* rutile-based superlattice of TiO2 and ZrO2 layered parallel to the (110) plane, 1 and 1 cation planes in turn, stress-free, space group Pc, the ideal rutile cell's axes a ≤ b: r²SCAN+rVV10 (remark: not checked against measurements) lattice parameter a 4.752 angstrom, lattice parameter b 4.752 angstrom, c 3.133 angstrom, formula unit volume Vfu 35.37 Å3, maximum absolute deviation of the lattice angles α, β, γ from 90° 1.3 degrees
* rutile TiO2, (110) film clamped to the lattice of RhO2, space group Cmm2, the ideal rutile cell's axes a ≤ b: PBEsol (remark: not checked against measurements) lattice parameter a 4.509 angstrom, lattice parameter b 4.509 angstrom, c 3.080 angstrom, formula unit volume Vfu 31.29 Å3, maximum absolute deviation of the lattice angles α, β, γ from 90° 1.0 degrees
* zinc blende AlN with Zn on 6.25% of the cation sites and W on 2.08% of the cation sites, stress-free, one quasi-random Al44Zn3WN48 cell: r2SCAN (remark: not checked against measurements) lattice parameter a 4.393 angstrom
* IrBaGe3 (I4mm, No. 107): r2SCAN lattice parameter a 4.562 angstrom, c 10.237 angstrom
* boron-doped wurtzite AlN (8.33% of cation sites), (0001) film at -2% biaxial strain, one quasi-random Al44B4N48 cell: LDA (remark: not checked against measurements) lattice parameter a 2.985 angstrom, lattice parameter c 4.933 angstrom
* NiCaGe (P4/nmm, No. 129): r2SCAN lattice parameter a 4.164 angstrom, c 6.602 angstrom [experiment: a = 4.193, c = 6.626 Å (X-ray diffraction)]
* lanthanum-doped AlN, hexagonal BN-like polymorph with planarity enforced, 8.33% cation-site doping, clamped to the wurtzite phase's (0001) plane at +3% biaxial strain, one quasi-random Al44La4N48 cell: r²SCAN+rVV10 (remark: not checked against measurements) lattice parameter a 3.275 angstrom, lattice parameter c 4.490 angstrom
* perovskite BaTiO3 with 1 substitutional Ca_Ti and 1 V_O in 8 formula units, lowest arrangement found, stress-free, space group Pm, pseudocubic axes a ≤ b ≤ c: LDA (remark: not checked against measurements; a lower form of the perovskite cell exists; functionals give different space groups) lattice parameter a 3.917 angstrom, lattice parameter b 4.054 angstrom, c 4.059 angstrom, formula unit volume Vfu 64.45 Å3, average cation–anion–cation bond angle between linked octahedra 170.5 degrees
* yttrium-doped wurtzite Al0.75Sc0.25N (12.5% of cation sites), stress-free, one quasi-random Al30Sc12Y6N48 cell: PBEsol (remark: not checked against measurements) lattice parameter a 3.328 angstrom, lattice parameter c 5.002 angstrom
* yttrium-doped wurtzite Al0.75Sc0.25N (16.7% of cation sites), (0001) film at +3% biaxial strain, one quasi-random Al28Sc12Y8N48 cell: r²SCAN+rVV10 (remark: not checked against measurements) lattice parameter a 3.452 angstrom, lattice parameter c 4.848 angstrom
* perovskite modification of CaTiO3, (001) film at +1% biaxial strain, space group P1, pseudocubic axes a ≤ b: r²SCAN+rVV10 (remark: not checked against measurements) lattice parameter a 3.847 angstrom, lattice parameter b 3.847 angstrom, c 3.787 angstrom, formula unit volume Vfu 56.04 Å3, average cation–anion–cation bond angle between linked octahedra 154.4 degrees, maximum absolute deviation of the lattice angles α, β, γ from 90° 1.0 degrees
* anatase TiO2 co-doped with 1 Dy on Ti and 1 F on O sites per 8 formula units, lowest arrangement found, stress-free, space group Cm, the ideal anatase cell's axes a ≤ b: LDA (remark: not checked against measurements; the anatase cell is probably only metastable) lattice parameter a 3.743 angstrom, lattice parameter b 3.777 angstrom, c 9.959 angstrom, formula unit volume Vfu 35.20 Å3, maximum absolute deviation of the lattice angles α, β, γ from 90° 0.8 degrees
* wurtzite GaN with zirconium substituted on 6.25% of cation sites and a compensating cation-vacancy concentration of 2.08% of cation sites, stress-free, one quasi-random Ga44Zr3N48 cell: LDA (remark: not checked against measurements) lattice parameter a 3.182 angstrom, lattice parameter c 5.157 angstrom
* Ce-substituted Pca2₁ HfO2, 6.25% of cation sites, (001) film at -3% biaxial strain, one quasi-random Hf30Ce2O64 cell: PBEsol (remark: not checked against measurements) lattice parameter a 5.090 angstrom, lattice constant b 4.894 angstrom, lattice parameter c 5.182 angstrom
* lutetium-doped Ga0.75Sc0.25N, hexagonal BN-like polymorph with planarity enforced, 2.08% cation-site doping, stress-free, one quasi-random Ga35Sc12LuN48 cell: LDA (remark: not checked against measurements) lattice parameter a 3.401 angstrom, lattice parameter c 4.521 angstrom
* rock salt AlN with Er on 25% of the cation sites, stress-free, one quasi-random Al36Er12N48 cell: r2SCAN (remark: not checked against measurements) lattice parameter a 4.324 angstrom
* Mg5Ga2 (Ibam), axes c < a < b: r2SCAN lattice parameter a 6.943 angstrom, lattice parameter b 13.566 angstrom, c 5.993 angstrom [experiment: a = 7.017, b = 13.708, c = 6.02 Å (diffraction, on the paper's own axes)]
* lutetium-doped wurtzite Al0.83Sc0.17N (4.17% of cation sites), stress-free, one quasi-random Al38Sc8Lu2N48 cell: r2SCAN (remark: not checked against measurements) lattice parameter a 3.208 angstrom, lattice parameter c 5.036 angstrom
* beryllium-doped HfO2 in the polar Pca2_1 phase, Be on 6.25% of cation sites with compensating V_O on 3.12% of O sites, stress-free, one quasi-random Hf30Be2O62 cell: r²SCAN+rVV10 (remark: not checked against measurements) lattice parameter a 5.210 angstrom, lattice constant b 5.029 angstrom, lattice parameter c 5.047 angstrom
* polar orthorhombic (Pca21) HfO2 with Ce on 25% of the cation sites, stress-free, one quasi-random Hf24Ce8O64 cell: LDA lattice parameter a 5.243 angstrom, lattice constant b 5.097 angstrom, lattice parameter c 5.118 angstrom
* layered hexagonal (held flat) AlN, clamped to the wurtzite phase's (0001) plane at 0% biaxial strain: r2SCAN (remark: not checked against measurements) lattice parameter a 3.107 angstrom, lattice parameter c 4.405 angstrom
* Heusler SnNi2Sc: RPBE lattice parameter a 6.328 angstrom [experiment: a = 6.228 Å (diffraction)]
* gallium-doped wurtzite Al0.83Sc0.17N (16.7% of cation sites), stress-free, one quasi-random Al32Sc8Ga8N48 cell: r²SCAN+rVV10 lattice parameter a 3.188 angstrom, lattice parameter c 5.048 angstrom
* Zn-Hf co-doped wurtzite GaN with 8.33% Zn and 8.33% Hf on the cation sites, (0001) film at -2% biaxial strain, one quasi-random Ga40Zn4Hf4N48 cell: LDA (remark: not checked against measurements) lattice parameter a 3.129 angstrom, lattice parameter c 5.223 angstrom
* polar orthorhombic (Pca21) ZrO2 with La on 3.12% of the cation sites, Gd on 3.12% of the cation sites and compensating vacancies on 1.56% of the O sites, stress-free, one quasi-random Zr30LaGdO63 cell: r²SCAN+rVV10 (remark: not checked against measurements) lattice parameter a 5.291 angstrom, lattice constant b 5.079 angstrom, lattice parameter c 5.118 angstrom
* layered hexagonal (held flat) GaN with Sc on 16.7% of the cation sites, clamped to the wurtzite phase's (0001) plane at 0% biaxial strain, one quasi-random Ga40Sc8N48 cell: r²SCAN+rVV10 (remark: not checked against measurements) lattice parameter a 3.235 angstrom, lattice parameter c 4.949 angstrom
* layered hexagonal (held flat) AlN with In on 25% of the cation sites, stress-free, one quasi-random Al36In12N48 cell: LDA (remark: not checked against measurements) lattice parameter a 3.373 angstrom, lattice parameter c 4.376 angstrom
* layered hexagonal ZnO with buckling suppressed by constraint, clamped to the wurtzite phase's (0001) plane at -1% biaxial strain: PBEsol (remark: not checked against measurements) lattice parameter a 3.197 angstrom, lattice parameter c 4.982 angstrom
* perovskite CaTiO3 with 1 Al for Ti and 1 interstitial H in 8 formula units, lowest arrangement found, stress-free, space group P1, pseudocubic axes a ≤ b ≤ c: PBEsol (remark: not checked against measurements) lattice parameter a 3.794 angstrom, lattice parameter b 3.803 angstrom, c 3.809 angstrom, formula unit volume Vfu 54.96 Å3, average cation–anion–cation bond angle between linked octahedra 153.7 degrees, maximum absolute deviation of the lattice angles α, β, γ from 90° 1.3 degrees
* perovskite cell of 8 SrHfO3 units with 1 of its hafnium atoms replaced by silicon, stress-free, space group R-3, pseudocubic axes a ≤ b ≤ c: PBEsol (remark: not checked against measurements) lattice parameter a 4.022 angstrom, lattice parameter b 4.022 angstrom, c 4.022 angstrom, formula unit volume Vfu 65.08 Å3, average cation–anion–cation bond angle between linked octahedra 160.9 degrees, maximum absolute deviation of the lattice angles α, β, γ from 90° 0.1 degrees
* polar orthorhombic (Pca21) Hf0.5Zr0.5O2 with Y on 6.25% of the cation sites and compensating vacancies on 1.56% of the O sites, (111) film at +1% biaxial strain, one quasi-random Hf15Zr15Y2O63 cell: PBEsol (remark: not checked against measurements) lattice parameter a 5.270 angstrom, lattice constant b 5.071 angstrom, lattice parameter c 5.105 angstrom
* Zn-Si co-doped wurtzite GaN with 12.5% Zn and 12.5% Si on the cation sites, stress-free, one quasi-random Ga36Zn6Si6N48 cell: r²SCAN+rVV10 (remark: not checked against measurements) lattice parameter a 3.155 angstrom, lattice parameter c 5.143 angstrom